First-principles data

| crystal | symmetry | system | lab value | method | remark | result |
|---|---|---|---|---|---|---|
| YbOCl | R-3m | - | - | HSE06+BSE | - | exciton binding energy (lowest direct state) 0.944 eV; energy of the first bright exciton 5.832 eV; RI at 589 nm (incl. excitons) 1.982 |
| LiTiSe2 | R-3m | - | - | r²SCAN | - | V/N 18.9 Å^3/atom |
| MnCoO4 | P21, no. 4 | - | - | rVV10 | doubtful | mean density of states in a window of roughly ±0.4 eV centred on EF 0.503 states/eV per atom; degree of spin polarisation around EF 72.96 %; largest local spin magnetic moment μ_spin 2.495 μB |
| NaYCo4O8 | F-43m, no. 216 | -3% biaxial strain in the (001) plane | - | PET-OMat-S (machine-learned potential) | - | total energy per atom referenced to zero strain 6.790 meV per atom; mean in-plane normal stress in the tension-positive convention -3.482 GPa |
| BaPd2Cd | Pmmn, no. 59 | on the lattice of BaPd2Ga | - | AM05 | - | mean density of states in a window of roughly ±0.2 eV centred on EF 0.388 states/eV per atom |
| A15 Ta3Sn | - | at 8 GPa | Ta3Sn (Pm-3n) at ambient pressure: a = 5.278 Å (X-ray diffraction) | r²SCAN | - | cell parameter a 5.231 Å; crystal density 15.35 g cm⁻³; mean nearest-neighbor separation 2.693 Å; shortest center-to-vertex distance in the Ta coordination polyhedron 2.615 Å; maximum distance from Ta to its first-shell neighbors 3.203 Å; relative volume change -3.794 % |
| Na4Y2ScInS8 | C2/m, no. 12 | on the lattice of Na4Y2ScInSe8 | - | r²SCAN | - | mean nearest-neighbor separation 2.808 Å; mean distance between the sulfur site and the 6 closest atoms 2.917 Å |
| NbFe2Ni5 | I4/mmm, no. 139 | - | - | PET-OMat-S (machine-learned potential) | - | minimum optical phonon frequency ω_min at the Γ point (imaginary modes negative) 96.94 cm⁻¹ |
| KNp2Te6 | Immm, no. 71 | - | - | GGA-PBEsol | doubtful: the average over energy may be far from the value at the Fermi level itself, and can even change the other way | mean density of states in a window of roughly ±0.2 eV centred on EF 1.732 states/eV per atom |
| LuOBr | Pmmn, no. 59 | - | - | r2SCAN+D3(BJ) | doubtful | directionally averaged hole effective mass (harmonic mean) 1.686 mₑ |
| 2H-TaS2 | - | - | formation enthalpy -1.223 eV/atom (powder, Kubaschewski's thermochemical tables) | PET-OMat-S (machine-learned potential) | doubtful: it includes the strain energy of another functional's geometry | heat of formation -1.05 eV atom⁻¹ |
| NiIrCu6 | P4/mmm, no. 123 | -1% biaxial strain in the (001) plane | - | r²SCAN | - | cell parameter a 5.108 Å; c-axis lattice parameter 3.601 Å; crystal density 11.17 g cm⁻³; mean nearest-neighbor separation 2.516 Å; shortest center-to-vertex distance in the Ni coordination polyhedron 2.518 Å; maximum distance from Ni to its first-shell neighbors 2.554 Å |
| Si3CGe2 | Imm2, no. 44 | at 6 GPa | - | PET-OMAD-S (machine-learned potential) | - | V/N 15.9 Å^3/atom |
| In2Au4BiSb | Amm2, no. 38 | +1.6% uniaxial strain along [010] | - | GGA-PBEsol | - | V/N 21.8 Å^3/atom |
| Mg2GeS4 | P-3m1, no. 164 | on the lattice of Mg2SiS4 | - | GLLB-SC | - | directionally averaged hole effective mass (harmonic mean) 2.809 mₑ |
| Pd2Co3Ni2 | R3m | -1% biaxial strain in the (11-20) plane | - | GGA-PBEsol | - | mean density of states in a window of roughly ±0.2 eV centred on EF 1.184 states/eV per atom; degree of spin polarisation around EF -72.11 %; largest local spin magnetic moment μ_spin 1.830 μB; total energy per atom referenced to zero strain 3.056 meV per atom; mean in-plane normal stress in the tension-positive convention -4.206 GPa |
| Ge2HgS2Te | P-3m1, no. 164 | at 4.5 GPa | - | optB86b-vdW | - | mean density of states in a window of roughly ±0.2 eV centred on EF 0.205 states/eV per atom |
| Ag2ZnSiS4 | Pc, no. 7 | +1.5% uniaxial strain along [001], other dimensions held | - | GGA-PBEsol | - | effective mass of electrons 0.19 mₑ |
| BaGa2In2O7 | R32 | - | - | PBEsol+D3(BJ) | doubtful: it includes the strain energy of another functional's geometry | heat of formation -1.61 eV atom⁻¹ |
| MgCdZn2S4 | I-42m, no. 121 | +1.5% biaxial strain in the (001) plane | - | r²SCAN | - | effective mass of electrons 0.21 mₑ |
| rhombohedral LaAlO3 | - | - | C11 337 GPa (Brillouin scattering and ultrasound), C12 151 GPa (Brillouin scattering and ultrasound), C13 93 GPa (Brillouin scattering and ultrasound), C33 411 GPa (Brillouin scattering and ultrasound) | MACE-MPA-0+D3(BJ) (machine-learned potential) | - | G_VRH 106.2 GPa; Young's modulus E in the Hill approximation 269.7 GPa; elastic tensor component C11 341.7 GPa; elastic tensor component C12 139.5 GPa; elastic tensor component C13 99.97 GPa; elastic tensor component C33 394.9 GPa |
| Ba3MgTa2O9 | P-3m1 | at 9 GPa | - | HSE | - | relative volume change -5.327 % |
| C4H12F4O2Se2Sn2 | P-1 | - | - | HSE06+D3 | - | calculated electronic band gap 4.76 eV |
| ScLaSe3 | P21/m, no. 11 | - | - | GGA-PBEsol | - | compression modulus 51 GPa |
| GeC | P3m1, no. 156 | - | - | GGA-PBEsol | - | mean density of states in a window of roughly ±0.2 eV centred on EF 0.191 states/eV per atom |
| V2Pt3S5Se5 | P3m1, no. 156 | - | - | r2SCAN+D3(BJ) | - | heat of formation -0.63 eV atom⁻¹ |
| Cd2HgZnTe4 | Pm | - | - | DFT-LDA | - | directionally averaged hole effective mass (harmonic mean) 0.106 mₑ |
| BaGdGe2 | Cmcm, no. 63 | - | - | GGA-PBEsol | - | mean density of states in a window of roughly ±0.2 eV centred on EF 0.681 states/eV per atom; degree of spin polarisation around EF 4.79 %; largest local spin magnetic moment μ_spin 7.036 μB |
| Hf5C4O | R-3m, no. 166 | - | - | r²SCAN | - | calculated electronic band gap 0.00 eV |
| VW4C3 | I4/mcm, no. 140 | - | - | r²SCAN | - | crystal density 14.92 g cm⁻³; mean nearest-neighbor separation 2.234 Å; cell parameter a 8.468 Å; c-axis lattice parameter 5.107 Å; mean distance between the carbon site and the 10 closest atoms 2.466 Å |
| Y8Te3 | R-3m, no. 166 | - | - | GGA-PBEsol | - | mean density of states in a window of roughly ±0.4 eV centred on EF 1.119 states/eV per atom |
| TiRh3 | P63/mmc, no. 194 | - | TiRh3 (Pm-3m): band gap 0 eV (a metal, no gap) | HSE | - | calculated electronic band gap 0.00 eV |